Q: What does PBE0 give for CuAs₂O₄ (copper(II) metaarsenite) [P4₂/mbc]?
A: The total magnetic moment per atom is 0.14 μ_B/atom.
In the lab, it shows a saturation moment per atom of 0.15 μB (tetragonal trippkeite (schafarzikite type), 1.85 K, SQUID magnetization).

Task: estimate the revPBE0 result for Rb₂K₂AuBr₂Cl [P2/m] (+3.6% biaxial strain in (001), no Poisson relaxation).
Answer: theoretical Eg 4.58 eV

Q: What does GW (G₀W₀@HSE06) give for BaGe₃O₄ [P6̄2c] (+2.4% biaxial strain in (101̄0), no Poisson relaxation)?
A: The theoretical Eg is 3.83 eV.

Q: What does r²SCAN+rVV10 give for Ge₂ZnO₃ [P2₁/m] (remark: doubtful)?
A: The electron band mass is 1.75 m0.